Relaxed structures from a DFT study of Li on Ce's site in CeO2 (Fm-3m)

They can include metastable forms and reference structures, such as a clean host or a free molecule. Learned potentials proposed many of the starting structures, and made any amorphous part.

A periodic cell (Ce19LiO40, charge -3), relaxed in r2SCAN with forces of up to 0.18 eV/Å left:
60
Lattice="-2.7188 5.4377 8.1565 8.1565 5.4377 2.7188 -8.1565 5.4377 -2.7188" pbc="T T T"
O -6.731 6.852 -1.298
Li 0.036 0.026 0.013
Ce -2.687 2.679 -0.005
Ce -5.457 5.442 -0.038
Ce -0.002 5.439 0.001
Ce -2.689 8.197 -0.004
O -4.084 4.066 1.341
O -1.359 4.09 1.338
O -4.082 6.809 1.344
O -1.359 6.786 1.338
O 1.34 4.089 1.362
O 4.036 4.087 1.383
O -6.798 6.786 1.391
O 1.338 6.785 1.362
O 4.043 6.789 1.38
O -4.11 9.529 1.358
O -1.426 9.458 1.432
O 1.431 9.461 1.427
Ce -0.007 2.677 2.69
Ce -2.726 5.438 2.688
Ce 2.691 5.442 2.731
Ce -5.436 8.159 2.714
Ce -0.006 8.199 2.69
Ce -2.68 10.874 2.697
O -1.38 4.087 4.041
O -4.079 6.788 4.047
O -1.382 6.789 4.041
O -9.447 9.459 4.008
O 1.34 4.067 4.082
O 1.341 6.811 4.082
O 4.048 6.787 4.08
O -6.764 9.524 4.078
O -4.062 9.505 4.075
O -1.339 9.522 4.118
O 1.362 9.53 4.109
O -4.062 12.246 4.074
O -1.338 12.229 4.12
O 6.732 6.855 4.15
Ce 2.716 8.157 5.438
Ce -5.414 10.875 5.434
Ce -0.032 5.44 5.461
Ce -2.711 8.119 5.47
Ce 0.007 10.872 5.462
Ce -2.715 13.638 5.468
O -4.148 6.854 6.731
O -1.294 6.853 6.727
O 1.395 6.785 6.798
O -6.759 9.523 6.779
O -4.055 9.528 6.795
O -1.355 9.53 6.824
O 1.363 9.506 6.815
O 4.08 9.528 6.761
O -6.758 12.231 6.777
O -4.055 12.222 6.795
O -1.355 12.225 6.82
O 1.365 12.246 6.813
Ce -0.027 8.111 8.16
Ce 2.744 10.871 8.195
Ce -0.028 13.636 8.167
O 4.005 9.453 9.448

A periodic cell (Ce19LiO40, charge -1), relaxed in r2SCAN with forces of up to 0.33 eV/Å left:
60
Lattice="-2.7188 5.4377 8.1565 8.1565 5.4377 2.7188 -8.1565 5.4377 -2.7188" pbc="T T T"
O -6.782 6.787 -1.462
Ce -2.672 2.697 -0.037
Ce -5.4 5.376 -0.038
Ce -2.654 8.21 0.009
Li -0.291 10.61 -0.032
O -6.786 6.794 1.22
O -4.071 4.069 1.334
O -1.353 4.117 1.304
O -4.059 6.784 1.321
O 1.353 6.785 1.329
O -4.091 9.526 1.343
O 1.372 4.085 1.352
O 4.101 4.136 1.372
O -1.335 6.805 1.449
O -1.376 9.493 1.38
O 1.476 9.424 1.452
Ce -0.071 2.716 2.665
Ce -2.714 5.454 2.708
Ce 2.724 5.475 2.697
Ce -5.431 8.149 2.655
Ce 0.027 8.213 2.696
Ce -2.68 10.902 2.661
O -9.409 9.446 3.944
O -1.347 4.096 3.988
O -4.063 6.84 3.989
O 1.364 6.787 4.044
O 1.34 4.073 4.066
O 4.054 6.801 4.056
O 6.717 6.89 4.129
O -6.734 9.549 4.054
O -4.062 9.543 4.056
O 1.37 9.521 4.122
O -1.353 9.558 4.056
O -4.115 12.273 4.08
O -1.355 12.26 4.101
O -1.364 6.803 4.354
Ce 0.047 5.35 5.411
Ce -2.794 8.236 5.394
Ce 2.721 8.167 5.428
Ce -5.435 10.924 5.427
Ce 0.015 10.892 5.415
Ce -2.715 13.648 5.463
O -4.111 6.916 6.656
O 1.368 12.271 6.729
O 1.253 6.836 6.751
O -1.314 9.408 6.763
O -6.732 9.549 6.761
O -4.045 9.59 6.76
O 1.41 9.56 6.815
O 4.109 9.558 6.76
O -1.346 12.176 6.8
O -6.758 12.275 6.772
O -4.043 12.259 6.831
O -1.53 6.602 7.973
Ce -0.014 13.636 8.137
Ce 0.099 8.252 8.194
Ce -2.696 10.884 8.155
Ce 2.785 10.921 8.165
O 4.054 9.5 9.455
O 1.345 12.263 9.491

A periodic cell (Ce19LiO40, charge +1), relaxed in r2SCAN with forces of up to 0.19 eV/Å left:
60
Lattice="-2.7188 5.4377 8.1565 8.1565 5.4377 2.7188 -8.1565 5.4377 -2.7188" pbc="T T T"
O -4.212 6.83 -1.356
Ce -2.641 2.702 -0.015
Ce -5.356 5.338 0.039
Ce 0.009 5.453 0.011
Ce -2.683 8.197 0.03
Li -0.327 10.474 0.009
O 1.066 1.093 0.652
O -6.793 6.789 1.095
O -1.347 4.124 1.345
O -4.099 9.52 1.349
O 1.377 3.984 1.375
O -4.051 4.054 1.365
O -4.049 6.774 1.373
O 1.38 6.771 1.35
O -1.401 9.471 1.404
O 1.469 9.484 1.437
O -1.321 6.805 1.456
Ce -0.082 2.768 2.743
Ce -2.709 5.471 2.744
Ce 2.746 5.47 2.714
Ce -5.426 8.161 2.672
Ce 0.022 8.203 2.716
Ce -2.675 10.89 2.681
O -1.352 4.112 4.048
O -9.411 9.489 4.015
O 1.343 4.079 4.089
O 1.402 6.788 4.06
O 4.122 6.794 4.067
O -4.077 6.851 4.051
O 6.84 6.874 4.119
O 1.385 9.511 4.133
O -6.735 9.554 4.075
O -4.06 9.559 4.051
O -1.337 9.575 4.069
O -4.133 12.273 4.102
O -1.374 12.284 4.109
O -1.344 6.83 4.322
Ce 0.062 5.373 5.412
Ce 2.743 8.158 5.441
Ce -2.783 8.259 5.384
Ce -5.449 10.912 5.439
Ce 0.007 10.906 5.41
Ce -2.741 13.642 5.494
O -4.019 6.9 6.742
O 1.352 12.278 6.679
O 1.228 6.84 6.782
O -1.316 9.426 6.779
O -6.725 9.54 6.794
O -4.043 9.58 6.774
O 1.414 9.573 6.826
O 4.111 9.559 6.788
O -1.375 12.198 6.813
O -4.116 12.245 6.85
O -1.642 6.538 7.495
Ce 0.004 13.633 8.142
Ce 0.114 8.3 8.163
Ce 2.798 10.912 8.179
O 4.047 9.484 9.48
O 1.386 9.579 9.523
O 1.399 12.27 9.48

A periodic cell (Ce19LiO40, charge +3), relaxed in r2SCAN with forces of up to 0.21 eV/Å left:
60
Lattice="-2.7188 5.4377 8.1565 8.1565 5.4377 2.7188 -8.1565 5.4377 -2.7188" pbc="T T T"
O -4.246 6.854 -1.349
Ce -2.632 2.702 -0.012
Ce 0.012 5.448 0.014
Ce -2.696 8.18 0.038
Li -0.448 10.4 0.03
Ce -5.329 5.361 0.069
O 1.036 0.955 0.606
O -6.796 6.795 1.118
O 1.406 6.797 1.347
O -4.103 9.531 1.337
O 1.39 3.939 1.369
O -4.034 4.067 1.373
O -1.342 4.1 1.361
O -4.04 6.782 1.386
O -1.304 6.78 1.45
O -1.424 9.436 1.416
O 1.409 9.579 1.38
Ce 2.757 5.483 2.709
Ce -5.426 8.171 2.683
Ce 0.004 8.196 2.722
Ce -2.681 10.886 2.68
Ce -0.076 2.781 2.769
Ce -2.693 5.471 2.76
O -4.061 9.575 4.045
O -1.332 4.111 4.09
O 1.36 4.096 4.077
O 1.421 6.795 4.059
O 4.157 6.812 4.065
O 6.909 6.81 4.087
O -4.075 6.869 4.071
O 1.397 9.505 4.099
O -9.472 9.594 4.083
O -6.759 9.556 4.068
O -1.328 9.593 4.07
O -4.162 12.28 4.111
O -1.4 12.296 4.096
O -1.327 6.85 4.298
Ce 0.088 5.408 5.378
Ce 2.762 8.173 5.426
Ce -2.77 8.277 5.356
Ce -5.465 10.904 5.441
Ce 0.01 10.924 5.404
Ce -2.771 13.635 5.484
O 1.343 12.291 6.689
O -3.942 6.847 6.778
O 1.184 6.862 6.79
O -1.316 9.39 6.781
O -6.748 9.544 6.808
O -4.054 9.553 6.768
O 1.432 9.606 6.804
O 4.124 9.565 6.789
O -1.381 12.229 6.806
O -4.131 12.216 6.853
O -1.705 6.363 7.505
Ce 0.008 13.632 8.148
Ce 0.181 8.374 8.156
Ce 2.82 10.921 8.166
O 4.033 9.457 9.481
O 1.406 9.603 9.513
O 1.439 12.292 9.469

A periodic cell (Ce19LiO40, charge -2, atomic moments summing to 0.9 μB), relaxed in r2SCAN with forces of up to 0.12 eV/Å left:
60
Lattice="-2.7188 5.4377 8.1565 8.1565 5.4377 2.7188 -8.1565 5.4377 -2.7188" pbc="T T T"
O -6.751 6.857 -1.293
Ce -2.706 2.701 -0.027
Ce -5.46 5.441 -0.026
Ce -0.007 5.444 0.008
Ce -2.696 8.198 -0.013
O -4.078 4.077 1.348
O -1.363 4.062 1.351
O 1.343 4.1 1.372
O 4.048 4.09 1.387
O -6.794 6.795 1.396
O -4.078 6.812 1.356
O -1.359 6.813 1.35
O 1.342 6.791 1.367
O 4.049 6.8 1.384
O -4.089 9.527 1.375
O -1.395 9.523 1.406
O 1.418 9.471 1.424
Ce 0.03 2.7 2.714
Ce -2.718 5.444 2.705
Ce 2.706 5.447 2.732
Ce -5.43 8.157 2.734
Ce 0.018 8.201 2.702
Ce -2.704 10.864 2.731
O -1.367 4.093 4.049
O -9.448 9.464 4.012
O 1.36 4.072 4.085
O -4.073 6.795 4.075
O -1.368 6.8 4.051
O 1.361 6.817 4.08
O 4.085 6.8 4.094
O 6.771 6.803 4.112
O -6.765 9.531 4.084
O -4.061 9.512 4.087
O -1.342 9.522 4.109
O 1.363 9.532 4.114
O -4.063 12.244 4.082
O -1.343 12.244 4.09
Li -10.798 10.824 5.344
Ce 2.726 8.165 5.447
Ce -5.418 10.884 5.439
Ce -0.028 5.443 5.463
Ce -2.703 8.123 5.476
Ce 0.008 10.881 5.467
Ce -2.706 13.638 5.47
O -1.293 6.858 6.736
O -4.132 6.842 6.776
O 1.39 6.796 6.803
O -6.769 9.527 6.784
O -4.065 9.53 6.801
O -1.361 9.534 6.824
O 1.363 9.514 6.82
O 4.083 9.529 6.782
O -6.773 12.24 6.788
O -4.064 12.233 6.802
O -1.362 12.225 6.816
O 1.362 12.247 6.819
Ce -0.029 8.126 8.161
Ce 2.74 10.875 8.204
Ce -0.03 13.637 8.16
O 4.023 9.477 9.476

A periodic cell (Ce19LiO40, atomic moments summing to 0.9 μB), relaxed in r2SCAN with forces of up to 0.33 eV/Å left:
60
Lattice="-2.7188 5.4377 8.1565 8.1565 5.4377 2.7188 -8.1565 5.4377 -2.7188" pbc="T T T"
O -6.825 6.743 -1.725
Ce -2.648 2.694 -0.024
Ce -5.37 5.348 0.008
Ce 0.02 5.443 0.01
Ce -2.67 8.195 0.02
Li -0.375 10.502 -0.025
O -6.789 6.794 1.135
O -4.059 4.062 1.343
O -1.343 4.117 1.324
O -4.056 6.774 1.342
O 1.367 6.777 1.336
O -4.096 9.522 1.339
O 1.39 4.03 1.362
O -1.385 9.484 1.381
O -1.328 6.803 1.453
O 1.476 9.451 1.46
Ce -0.092 2.742 2.709
Ce -2.71 5.467 2.723
Ce 2.729 5.478 2.708
Ce -5.428 8.163 2.656
Ce 0.027 8.21 2.707
Ce -2.677 10.902 2.673
O -1.352 4.103 4.014
O -4.069 6.854 4.009
O -9.422 9.495 3.986
O -4.063 9.556 4.049
O 1.334 4.074 4.078
O 1.381 6.793 4.053
O 4.082 6.794 4.056
O 6.761 6.879 4.145
O 1.385 9.524 4.133
O -6.736 9.561 4.062
O -1.34 9.575 4.06
O -4.132 12.282 4.085
O -1.359 12.28 4.118
O -1.359 6.818 4.341
Ce 0.054 5.364 5.402
Ce 2.739 8.167 5.425
Ce -2.795 8.254 5.377
Ce -5.432 10.92 5.434
Ce 0.015 10.905 5.404
Ce -2.731 13.65 5.479
O -4.041 6.897 6.698
O 1.36 12.287 6.692
O 1.221 6.852 6.772
O -1.301 9.39 6.774
O -6.727 9.556 6.774
O -4.041 9.585 6.767
O 1.43 9.584 6.814
O 4.117 9.569 6.769
O -4.07 12.25 6.843
O -1.356 12.186 6.808
O -6.822 12.289 6.784
O -1.655 6.471 7.859
Ce -0.005 13.64 8.141
Ce 0.155 8.32 8.167
Ce 2.805 10.936 8.166
O 4.047 9.49 9.465
O 1.392 9.594 9.522
O 1.382 12.276 9.484

A periodic cell (Ce19LiO40, charge +2, atomic moments summing to 0.9 μB), relaxed in r2SCAN with forces of up to 0.23 eV/Å left:
60
Lattice="-2.7188 5.4377 8.1565 8.1565 5.4377 2.7188 -8.1565 5.4377 -2.7188" pbc="T T T"
O -4.235 6.864 -1.349
Ce -2.686 2.737 -0.013
Ce -5.362 5.338 0.046
Ce 0.004 5.449 0.006
Ce -2.698 8.173 0.045
Li -0.339 10.303 0.03
O 1.137 1.024 0.639
O -6.802 6.795 1.087
O -1.35 4.114 1.348
O 1.382 6.757 1.339
O -4.114 9.527 1.345
O 1.392 3.96 1.363
O -4.055 4.075 1.373
O 4.124 4.179 1.379
O -4.062 6.773 1.401
O -1.434 9.433 1.422
O 1.425 9.479 1.432
O -1.317 6.79 1.456
Ce -0.077 2.789 2.739
Ce 2.737 5.487 2.723
Ce -5.433 8.172 2.686
Ce 0.03 8.19 2.724
Ce -2.7 10.879 2.671
Ce -2.701 5.479 2.756
O -1.342 4.121 4.045
O 6.84 6.831 4.039
O -9.438 9.491 4.018
O 1.336 4.082 4.082
O 1.403 6.786 4.067
O 4.121 6.808 4.063
O -4.075 6.873 4.107
O 1.384 9.518 4.133
O -6.741 9.566 4.076
O -4.063 9.563 4.051
O -1.339 9.589 4.068
O -4.148 12.279 4.102
O -1.379 12.297 4.054
O -1.337 6.843 4.328
Ce 0.066 5.37 5.405
Ce 2.75 8.167 5.433
Ce -2.753 8.297 5.369
Ce -5.459 10.922 5.44
Ce 0.012 10.93 5.389
Ce -2.738 13.632 5.479
O 1.339 12.3 6.672
O -4.007 6.863 6.817
O 1.213 6.874 6.787
O -1.293 9.414 6.777
O -6.747 9.565 6.795
O -4.048 9.567 6.76
O 1.441 9.61 6.818
O 4.125 9.568 6.793
O -1.384 12.189 6.79
O -4.129 12.23 6.851
O -1.571 6.462 7.526
Ce -0.012 13.637 8.138
Ce 0.206 8.393 8.162
Ce 2.807 10.916 8.184
O 4.029 9.453 9.476
O 1.404 12.295 9.469

A periodic cell (Ce19LiO40, charge +2, atomic moments summing to 2.6 μB), relaxed in r2SCAN with forces of up to 0.30 eV/Å left:
60
Lattice="-2.7188 5.4377 8.1565 8.1565 5.4377 2.7188 -8.1565 5.4377 -2.7188" pbc="T T T"
O -4.227 6.842 -1.352
Ce -2.634 2.685 -0.023
Ce -5.356 5.323 0.042
Ce -2.688 8.129 0.096
Li -0.359 10.436 0.22
O 1.12 1.11 0.64
O -6.799 6.78 1.098
O -1.314 4.091 1.332
O -4.116 9.501 1.339
O -4.038 4.045 1.364
O 1.464 3.961 1.366
O -4.051 6.759 1.363
O 1.375 6.764 1.351
O -1.438 9.405 1.443
O 1.417 9.489 1.443
O -1.322 6.757 1.451
Ce -0.083 2.753 2.728
Ce -2.703 5.439 2.738
Ce 2.763 5.472 2.716
Ce -5.456 8.175 2.661
Ce 0.016 8.182 2.735
Ce -2.689 10.887 2.679
O -1.341 4.083 4.04
O -4.067 6.865 4.008
O -9.604 9.535 4.038
O 1.333 4.086 4.076
O 1.402 6.776 4.06
O 4.114 6.783 4.051
O 6.822 6.832 4.129
O 1.383 9.501 4.13
O -6.843 9.571 4.068
O -4.119 9.559 4.053
O -1.357 9.577 4.083
O -4.135 12.26 4.08
O -1.37 12.267 4.105
O -1.348 6.816 4.32
Ce 0.048 5.391 5.376
Ce 2.754 8.163 5.423
Ce -2.797 8.282 5.371
Ce -5.478 10.916 5.437
Ce 0.01 10.906 5.405
Ce -2.738 13.579 5.431
O -4.053 6.935 6.686
O 1.354 12.31 6.69
O 1.222 6.879 6.773
O -1.287 9.401 6.785
O -6.745 9.537 6.785
O -4.044 9.611 6.769
O 1.452 9.633 6.802
O 4.117 9.556 6.806
O -1.377 12.2 6.801
O -4.135 12.267 6.836
O -1.614 6.543 7.533
Ce 2.823 11.013 8.137
Ce 0.256 8.404 8.16
Ce -2.694 10.873 8.161
Ce -0.041 13.631 8.165
O 1.563 9.587 9.518
O 4.184 9.553 9.537
O 1.367 12.278 9.467

A periodic cell (Ce19LiO40, charge +3), relaxed in r2SCAN with forces of up to 0.16 eV/Å left:
60
Lattice="-2.7188 5.4377 8.1565 8.1565 5.4377 2.7188 -8.1565 5.4377 -2.7188" pbc="T T T"
O -4.205 4.141 -1.351
O -4.148 6.826 -1.332
O -6.879 6.889 -1.298
Ce -2.798 8.113 -0.077
Ce -2.912 2.955 0.004
Ce -5.569 5.505 0.013
Ce -0.025 5.461 0.002
O -1.067 10.275 1.046
O -1.421 4.044 1.387
O 3.969 4.094 1.382
O -4.158 4.179 1.361
O 1.305 4.156 1.366
O -4.109 6.839 1.449
O 1.427 6.812 1.356
O -6.832 6.859 1.409
O -1.344 7 1.365
O 1.277 9.524 1.397
O -3.9 9.559 1.392
Ce 2.783 5.474 2.724
Ce 0.08 2.854 2.795
Ce -2.723 5.499 2.765
Ce 0.103 8.127 2.773
Ce -5.434 8.155 2.783
Ce -2.882 10.92 2.904
O 6.951 6.15 3.52
O -1.401 12.298 3.898
O -9.46 9.477 4.039
O -1.395 9.536 3.969
O 1.452 4.12 4.094
O -1.336 4.151 4.088
O -1.314 6.833 4.075
O 1.443 6.829 4.078
O 4.213 6.881 4.133
O -6.785 9.501 4.094
O 1.313 9.549 4.127
O -4.109 9.553 4.118
O -4.155 12.273 4.157
O -4.069 6.815 4.327
Li -10.125 10.784 5.295
Ce -2.634 8.215 5.413
Ce -0.026 10.919 5.417
Ce -0.011 5.456 5.483
Ce 2.688 8.197 5.479
Ce -5.512 10.884 5.461
Ce -2.737 13.674 5.477
O 4.082 9.561 6.743
O -1.405 12.24 6.746
O 1.304 6.798 6.824
O -1.415 6.851 6.767
O -4.147 9.376 6.801
O 1.32 9.5 6.815
O -1.395 9.57 6.767
O -4.127 12.129 6.842
O 1.324 12.213 6.796
O -3.879 6.496 7.658
Ce 2.633 10.777 8.13
Ce -0.048 13.611 8.108
Ce -0.109 8.145 8.159
O 3.877 9.36 9.384
O 1.518 12.275 9.529

A periodic cell (Ce19LiO40, charge +3), relaxed in r2SCAN with forces of up to 0.27 eV/Å left:
60
Lattice="-2.7188 5.4377 8.1565 8.1565 5.4377 2.7188 -8.1565 5.4377 -2.7188" pbc="T T T"
O -6.753 6.838 -1.378
O -4.091 4.144 -1.311
O -4.048 6.819 -1.271
Ce 0.014 5.438 0.015
Ce -5.474 5.454 0.023
Ce -2.789 2.838 0.117
Ce -2.725 8.143 0.139
Li 0.052 10.843 0.867
O -6.808 6.803 1.345
O 1.439 6.797 1.347
O -4.111 9.554 1.345
O -1.364 4.125 1.36
O 1.396 4.119 1.37
O -1.324 6.776 1.416
O -1.407 9.478 1.387
O 1.383 9.485 1.444
O -4.089 4.114 1.452
O -4.055 6.831 1.479
Ce -2.715 10.932 2.64
Ce 0.013 2.704 2.66
Ce 2.746 5.467 2.736
Ce -5.457 8.188 2.723
Ce 0.038 8.171 2.7
Ce -2.723 5.463 2.8
O -1.374 4.096 4.038
O 6.766 6.858 4.043
O -9.352 9.337 3.974
O -4.064 9.597 4.035
O -1.363 9.588 4.041
O -1.375 12.266 4.047
O 1.347 4.063 4.084
O 1.376 6.764 4.094
O 4.044 6.854 4.084
O -6.731 9.544 4.099
O 1.344 9.501 4.123
O -4.156 12.257 4.088
O -1.344 6.857 4.195
O -4.123 6.862 4.259
Ce -2.72 8.375 5.281
Ce 0.039 5.346 5.389
Ce -0.011 10.879 5.413
Ce -2.64 13.548 5.395
Ce 2.663 8.147 5.461
Ce -5.473 10.921 5.466
O -2.233 6.305 6.64
O 1.121 6.792 6.848
O -1.361 9.331 6.79
O -4.096 9.453 6.78
O 1.317 9.531 6.808
O -1.396 12.111 6.774
O 1.297 12.261 6.757
O -4.07 12.409 6.827
O 4.036 9.528 6.912
O -3.426 5.907 7.126
Ce 2.547 10.902 8.01
Ce -0.004 13.66 8.191
Ce 0.026 8.181 8.292
O 1.469 9.528 9.505
O 4.398 10.05 9.544
O 1.586 12.278 9.515

A periodic cell (Ce19LiO40, charge +1), relaxed in r2SCAN with forces of up to 0.16 eV/Å left:
60
Lattice="-2.7188 5.4377 8.1565 8.1565 5.4377 2.7188 -8.1565 5.4377 -2.7188" pbc="T T T"
O -4.217 6.84 -1.382
Ce -2.647 2.715 -0.013
Ce -5.379 5.341 -0.002
Ce -2.696 8.187 0.006
Li -0.217 10.225 -0.017
O 1.145 1.273 0.647
O -6.798 6.792 1.081
O 1.382 4.003 1.347
O -4.058 4.062 1.338
O -1.345 4.143 1.316
O 1.403 6.765 1.322
O -4.101 9.522 1.321
O -4.055 6.776 1.359
O -1.318 6.801 1.425
O -1.406 9.461 1.369
O 1.45 9.47 1.412
Ce -2.678 10.9 2.649
Ce -0.091 2.767 2.71
Ce -2.712 5.475 2.719
Ce 2.744 5.47 2.696
Ce -5.428 8.166 2.655
Ce 0.023 8.206 2.685
O -1.356 4.11 4.027
O 1.389 6.793 4.031
O 4.087 6.801 4.036
O -9.441 9.536 4.017
O -4.064 9.566 4.027
O -1.336 9.584 4.035
O 1.345 4.079 4.066
O -4.085 6.856 4.055
O 1.382 9.517 4.108
O -6.745 9.551 4.056
O -4.144 12.28 4.073
O -1.371 12.282 4.104
O 6.76 6.918 4.152
O -1.352 6.834 4.29
Ce 0.058 5.376 5.38
Ce 2.737 8.164 5.409
Ce -2.769 8.276 5.351
Ce -5.456 10.916 5.413
Ce 0.009 10.918 5.381
Ce -2.748 13.636 5.457
O -1.309 9.43 6.748
O -4.053 9.575 6.745
O 1.348 12.283 6.658
O -3.919 6.886 6.771
O 1.2 6.852 6.752
O -6.738 9.551 6.766
O 1.435 9.594 6.795
O 4.115 9.568 6.761
O -4.122 12.231 6.822
O -1.376 12.224 6.788
O -1.91 6.367 7.584
Ce 0.141 8.336 8.124
Ce -2.706 10.896 8.14
Ce 0.008 13.633 8.131
Ce 2.814 10.903 8.161
O 4.045 9.46 9.449
O 1.387 9.59 9.495
O 1.457 12.281 9.452

A periodic cell (Ce19LiO40, charge +1, atomic moments summing to 1.8 μB), relaxed in r2SCAN with forces of up to 0.36 eV/Å left:
60
Lattice="-2.7188 5.4377 8.1565 8.1565 5.4377 2.7188 -8.1565 5.4377 -2.7188" pbc="T T T"
O -4.212 6.863 -1.377
Ce -2.644 2.689 -0.041
Ce -5.361 5.338 0.017
Ce -2.685 8.197 0.02
Li -0.202 10.207 -0.044
O 1.114 1.124 0.671
O -6.807 6.788 1.071
O 1.397 3.963 1.347
O -4.053 4.058 1.336
O -1.349 4.127 1.315
O -4.06 6.771 1.339
O 1.368 6.767 1.332
O -4.106 9.524 1.327
O -1.326 6.794 1.432
O -1.4 9.455 1.38
O 1.442 9.477 1.421
Ce -5.433 8.171 2.644
Ce -2.672 10.905 2.646
Ce -0.113 2.772 2.721
Ce -2.711 5.47 2.714
Ce 2.731 5.48 2.699
Ce 0.009 8.2 2.701
O -1.355 4.111 4.032
O 1.387 6.793 4.043
O 4.095 6.794 4.035
O -4.073 6.864 4.007
O -9.449 9.5 4.012
O -4.08 9.569 4.027
O -1.352 9.582 4.045
O 1.332 4.079 4.064
O 6.779 6.901 4.142
O 1.382 9.516 4.111
O -6.754 9.566 4.055
O -4.147 12.278 4.072
O -1.375 12.283 4.107
O -1.355 6.828 4.313
Ce 0.059 5.37 5.381
Ce 2.746 8.164 5.407
Ce -2.805 8.275 5.351
Ce -5.45 10.923 5.424
Ce -0.001 10.918 5.384
Ce -2.753 13.63 5.462
O -4.053 6.913 6.677
O 1.346 12.301 6.651
O 1.208 6.869 6.764
O -1.298 9.4 6.755
O -6.738 9.556 6.769
O -4.049 9.584 6.751
O 1.441 9.609 6.792
O 4.12 9.571 6.76
O -4.119 12.232 6.838
O -1.378 12.195 6.8
O -1.666 6.502 7.55
Ce 0.207 8.395 8.141
Ce -2.708 10.878 8.148
Ce -0.004 13.628 8.129
Ce 2.819 10.944 8.161
O 4.042 9.455 9.445
O 1.407 9.615 9.512
O 1.384 12.283 9.462

A periodic cell (Ce19LiO40, atomic moments summing to 0.9 μB), relaxed in r2SCAN with forces of up to 0.25 eV/Å left:
60
Lattice="-2.7188 5.4377 8.1565 8.1565 5.4377 2.7188 -8.1565 5.4377 -2.7188" pbc="T T T"
O -4.169 6.832 -1.355
Ce -2.668 2.686 -0.014
Ce -5.363 5.338 0.017
Ce 0.013 5.45 0.014
Ce -2.669 8.206 0.029
Li -0.315 10.545 0.008
O 1.152 1.126 0.581
O -6.794 6.786 1.075
O -1.354 4.126 1.334
O 1.377 3.978 1.376
O -4.063 4.058 1.359
O 4.107 4.143 1.382
O 1.357 6.75 1.358
O -4.058 6.775 1.363
O -4.1 9.515 1.358
O -1.397 9.478 1.405
O -1.338 6.805 1.459
O 1.477 9.44 1.472
Ce -0.1 2.76 2.732
Ce -2.717 5.469 2.74
Ce 2.726 5.463 2.722
Ce -5.423 8.162 2.676
Ce 0.019 8.202 2.714
Ce -2.671 10.898 2.685
O -1.359 4.114 4.033
O -4.072 6.844 4.035
O -9.401 9.441 3.999
O 1.337 4.071 4.103
O 1.381 6.787 4.064
O 4.083 6.785 4.068
O -4.06 9.545 4.069
O 1.378 9.516 4.143
O -6.734 9.555 4.083
O -1.345 9.565 4.077
O -4.112 12.271 4.095
O -1.358 12.278 4.136
O 6.769 6.889 4.163
O -1.355 6.82 4.336
Ce 0.048 5.363 5.433
Ce -2.794 8.231 5.411
Ce 2.737 8.162 5.441
Ce -5.435 10.914 5.44
Ce 0.004 10.899 5.415
Ce -2.726 13.647 5.499
O -4.114 6.908 6.712
O 1.356 12.283 6.675
O 1.287 6.841 6.778
O -1.313 9.444 6.779
O -6.723 9.542 6.782
O -4.039 9.581 6.784
O 1.414 9.575 6.827
O 4.111 9.559 6.788
O -1.371 12.183 6.826
O -4.103 12.248 6.85
O -1.502 6.633 7.401
Ce -0.012 13.62 8.149
Ce 0.133 8.294 8.163
Ce 2.791 10.919 8.188
O 4.059 9.491 9.484
O 1.351 12.262 9.491

A periodic cell (Ce19LiO40, charge -1), relaxed in r2SCAN with forces of up to 0.28 eV/Å left:
60
Lattice="-2.7188 5.4377 8.1565 8.1565 5.4377 2.7188 -8.1565 5.4377 -2.7188" pbc="T T T"
O -4.073 4.111 -1.359
O -6.71 6.891 -1.266
Ce -5.477 5.454 -0.036
Ce -2.672 8.196 0.006
Ce -2.736 2.791 0.09
Li 0.022 10.466 0.123
O -4.079 4.096 1.349
O -1.371 4.15 1.338
O -1.303 6.81 1.331
O 1.47 6.795 1.344
O -4.099 9.547 1.332
O 1.327 4.108 1.36
O 4.014 4.087 1.354
O -6.8 6.79 1.392
O -4.062 6.83 1.402
O -1.403 9.484 1.381
O 1.405 9.478 1.379
Ce -0.011 2.684 2.677
Ce 2.722 5.446 2.725
Ce -2.714 5.48 2.717
Ce -5.435 8.159 2.721
Ce 0.028 8.206 2.656
Ce -2.685 10.908 2.654
O -1.376 4.1 4.025
O -1.364 6.828 4.044
O -9.426 9.428 3.986
O -4.045 9.551 4.031
O 1.349 4.064 4.08
O 1.336 6.778 4.066
O 4.008 6.827 4.066
O 6.665 6.922 4.135
O -6.746 9.512 4.075
O 1.362 9.517 4.095
O -1.325 9.566 4.058
O -4.127 12.26 4.069
O -1.361 12.25 4.101
O -4.104 6.829 4.19
Ce -2.66 8.249 5.346
Ce -0.021 5.373 5.409
Ce 2.677 8.142 5.431
Ce -5.438 10.885 5.428
Ce 0.003 10.903 5.44
Ce -2.72 13.618 5.454
O 4.078 9.537 6.744
O -1.455 6.782 6.791
O 1.238 6.785 6.79
O -4.092 9.408 6.759
O -1.344 9.521 6.788
O 1.374 9.499 6.823
O -4.051 12.171 6.79
O -1.363 12.221 6.81
O 1.348 12.217 6.806
O -6.749 12.251 6.796
O -2.894 6.605 6.981
Ce 2.717 10.779 8.115
Ce -2.695 10.877 8.142
Ce -0.001 13.639 8.146
Ce -0.035 8.146 8.229
O 3.979 9.443 9.425
O 1.658 12.232 9.528
